Simulation summary

Q: What does DFT (PBEsol) give for C40 VSi2?
A: The net spin moment is 0.00 μ_B/atom.

Task: estimate the r2SCAN meta-GGA result for Ba2BiFeS5 in Pnma (remark: in its own antiferromagnetic order).
Answer: net spin moment 0.00 μ_B/atom

Task: estimate the HSE06+D3 result for 1T-FeI2 (remark: D3 may have made this false; in its own antiferromagnetic order).
Answer: net spin moment 0.00 μ_B/atom

Q: What does HSEsol give for higher manganese silicide Mn15Si26 (remark: in its own antiferromagnetic order)?
A: The net spin moment is 0.00 μ_B/atom.

In experiments on GdIr2 (Fd-3m), the saturation moment per atom is 2.28 μB (cubic Laves).
Q: What does DFT (PBE) give for GdIr2 in Fd-3m?
A: The net spin moment is 2.34 μ_B/atom.

Q: What does r2SCAN+D4 give for Mo5Ge3 in P6_3/mcm (remark: in its own antiferromagnetic order)?
A: The net spin moment is 0.00 μ_B/atom.

Q: What does optB88-vdW give for B2 ZrRu?
A: The net spin moment is 0.00 μ_B/atom.

Task: estimate the HSE06+D3 result for spinel CdFe2O4 (remark: in its own antiferromagnetic order).
Answer: net spin moment 0.00 μ_B/atom

Q: What does revPBE+D3 give for C15 NbCo2 in Fd-3m?
A: The net spin moment is 0.00 μ_B/atom.

Q: What does DFT (PBEsol) give for B2 RuAl in Pm-3m?
A: The net spin moment is 0.00 μ_B/atom.

Task: estimate the optB88-vdW result for GdAgGe in P-62m.
Answer: net spin moment 2.34 μ_B/atom

Measurements on Ho (P63/mmc) find a saturation moment per atom of 10.34 μB (low-temperature saturation magnetization).
Task: estimate the HSEsol result for hcp Ho in P63/mmc (remark: 4f moments left out).
Answer: net spin moment 0.63 μ_B/atom